First-principles data

BiInS2 (P21/m)
functional: HSE06
mean atomic volume: 26.9 Å³/atom

AgCl5Na4 (Immm, no. 71)
functional: r2SCAN+rVV10
mean atomic volume: 21.4 Å³/atom

cubic perovskite GeI3Rb
functional: r2SCAN
mean atomic volume: 41.2 Å³/atom
lab value: volume 43.07 Å³/atom (diffraction)

Bi3Pt2Sb (P21, no. 4)
functional: optB86b-vdW
mean atomic volume: 25.2 Å³/atom

NaSnS2 (R-3m)
functional: r2SCAN+rVV10
mean atomic volume: 21.6 Å³/atom

C2Nb2Zr (R-3m, no. 166)
functional: PBEsol
mean atomic volume: 13.4 Å³/atom

As2CrZr (P-3m1, no. 164)
functional: r2SCAN
mean atomic volume: 18.8 Å³/atom

BaCuSb (P63/mmc, no. 194)
functional: r2SCAN+rVV10
mean atomic volume: 28.8 Å³/atom

S7Se (P1, no. 1)
functional: r2SCAN+rVV10
mean atomic volume: 26.3 Å³/atom

Ga7InN8 (Cm, no. 8)
functional: r2SCAN
mean atomic volume: 11.9 Å³/atom

CaPtGe (Pnma)
functional: r2SCAN
mean atomic volume: 19.6 Å³/atom
lab value: volume 19.59 Å³/atom (diffraction)

Al11NO15 (Cm, no. 8)
functional: r2SCAN+rVV10
mean atomic volume: 9.1 Å³/atom

CdCu2Se3SnTe (Cm, no. 8)
functional: r2SCAN+rVV10
mean atomic volume: 25.5 Å³/atom

Ge2Rh3Zr (P63/mmc, no. 194)
functional: r2SCAN
mean atomic volume: 15.3 Å³/atom

Ba3S5Si (Pnma, no. 62)
functional: r2SCAN
mean atomic volume: 27.4 Å³/atom
lab value: volume 27.44 Å³/atom (diffraction)

Al3Nd2Si (P6/mmm, no. 191)
functional: r2SCAN
mean atomic volume: 22.9 Å³/atom

CsY2CuS4 (Cmcm)
functional: r2SCAN
mean atomic volume: 24.3 Å³/atom

Ba5Cr5O14 (P-3m1)
functional: r2SCAN+U
mean atomic volume: 14.2 Å³/atom

F6MnNb (Fm-3m, no. 225)
functional: r2SCAN+U
mean atomic volume: 17.1 Å³/atom
lab value: F6MnNb (R-3): volume 15.07 Å³/atom (4 K, diffraction)

Pd4SiSr (Pnma, no. 62)
functional: r2SCAN
mean atomic volume: 18.4 Å³/atom

B2C6Ca (P6/mmm, no. 191)
functional: HSE06
mean atomic volume: 11.5 Å³/atom

RbAlSiO4 (Pna21)
functional: r2SCAN
mean atomic volume: 15.3 Å³/atom

Pb3AsI3 (P21/m)
functional: r2SCAN+rVV10
mean atomic volume: 37.0 Å³/atom

O4ReSr (I41/a, no. 88)
functional: r2SCAN
mean atomic volume: 14.8 Å³/atom